Calculated properties

Ca2Ag2ZnNi7 (Pm)
functional: DFT-PBEsol
volume per atom: 13.8 Å^3/atom

GdSH (P4/nmm), under 4 GPa
functional: SevenNet-0 (machine-learned potential)
volume per atom: 15.1 Å^3/atom

Sc4BSb2 (I4/mmm), -1% biaxial strain in the (100) plane
functional: DFT-PBEsol
volume per atom: 20.9 Å^3/atom

Sc4PdNi3 (R-3m)
functional: DFT-PBEsol
volume per atom: 15.8 Å^3/atom

Co3Si2 (R-3m)
functional: DFT-PBEsol
volume per atom: 11.5 Å^3/atom

Nb3Au (Pm-3n), +3% (111) biaxial strain
functional: MACE-MPA-0 (machine-learned potential)
volume per atom: 18.3 Å^3/atom
lab value: unstrained Nb3Au (Pm-3n): volume = 17.66 Å³/atom (diffraction)

MoH3F3 (R3m), under 4 GPa
functional: MACE-MPA-0+D3(BJ) (machine-learned potential)
remark: doubtful: it relaxed to a cell whose proportions differ from the given one's by over 8%
volume per atom: 8.1 Å^3/atom

La4HF3Cl8 (Imm2), under 1 GPa
functional: r2SCAN+D3(BJ)
volume per atom: 22.8 Å^3/atom

Mn13Co2 (C2/m)
functional: DFT-PBEsol
remark: doubtful
volume per atom: 10.5 Å^3/atom

Sc2InS (R-3m), +1.5% axial strain in the [1-100] direction
functional: PET-MAD-S 1.6 (machine-learned potential)
volume per atom: 21.0 Å^3/atom

orthorhombic palladium monosilicide, +1.5% axial strain in the [010] direction
functional: DFT-r2SCAN
volume per atom: 14.9 Å^3/atom
lab value: unstrained PdSi (Pnma): volume = 14.51 Å³/atom (diffraction)

MgZn5S4Te2 (R3)
functional: vdW-DF-cx
volume per atom: 22.8 Å^3/atom

TiAl7 (Fm-3m), +1% (001) biaxial strain
functional: PET-OMat-S (machine-learned potential)
volume per atom: 16.4 Å^3/atom

Sc6SnTe4S (C2/m)
functional: DFT-PBEsol
volume per atom: 23.2 Å^3/atom

MgBi2N (P6_3/mmc)
functional: DFT-r2SCAN
volume per atom: 22.0 Å^3/atom

IrNiSi4 (R-3m), -0.8% axial strain in the [0001] direction
functional: PET-OMAD-S (machine-learned potential)
volume per atom: 14.1 Å^3/atom

LaLuV2O8 (I-4m2)
functional: DFT-r2SCAN
volume per atom: 14.0 Å^3/atom

MoRh6Sn (P4/mmm), -1% (001) biaxial strain
functional: DFT-r2SCAN
volume per atom: 14.5 Å^3/atom

AlB4N5 (I-4)
functional: DFT-HSE06
volume per atom: 6.6 Å^3/atom

Cs4K2SbP (P-6m2)
functional: DFT-r2SCAN
volume per atom: 46.7 Å^3/atom

CdSiO3 (cadmium metasilicate) (R-3c)
functional: DFT-HSE06
volume per atom: 9.2 Å^3/atom
lab value: CdSiO3 (P21/c): volume = 12.62 Å³/atom (293 K, diffraction)

Ru3AlCo3 (R3m), -1.2% axial strain in the [0001] direction
functional: SevenNet-0 (machine-learned potential)
remark: not the ground state
volume per atom: 12.6 Å^3/atom

ScGaO3 (R-3)
functional: DFT-PBEsol
volume per atom: 10.8 Å^3/atom

CrPtF6 (P-1)
functional: DFT-PBEsol
volume per atom: 12.3 Å^3/atom

K2VCl5Br (I4mm)
functional: PET-OMat-S (machine-learned potential)
volume per atom: 28.4 Å^3/atom

CaAuAl4Ge2 (R-3m)
functional: DFT-PBEsol
volume per atom: 20.0 Å^3/atom

Nb2VMn3 (P6_3/mmc), 120° magnetically ordered state
functional: DFT-PBEsol
volume per atom: 13.2 Å^3/atom

Ti5Pb3 (P6_3/mcm)
functional: DFT-PBEsol
volume per atom: 19.5 Å^3/atom

Hg2Zn3Se4Te (R3m), under 4 GPa
functional: DFT-r2SCAN
volume per atom: 25.0 Å^3/atom

Zr2Pt3S5Se5 (P3m1)
functional: rev-vdW-DF2
volume per atom: 21.1 Å^3/atom

Sr2Ag2PtO2Se2 (I4/mmm)
functional: MACE-MPA-0 (machine-learned potential)
remark: doubtful: it relaxed to a cell whose proportions differ from the given one's by over 8%
volume per atom: 19.0 Å^3/atom

Y6Al2O (Fm-3m)
functional: DFT (LDA)
volume per atom: 22.7 Å^3/atom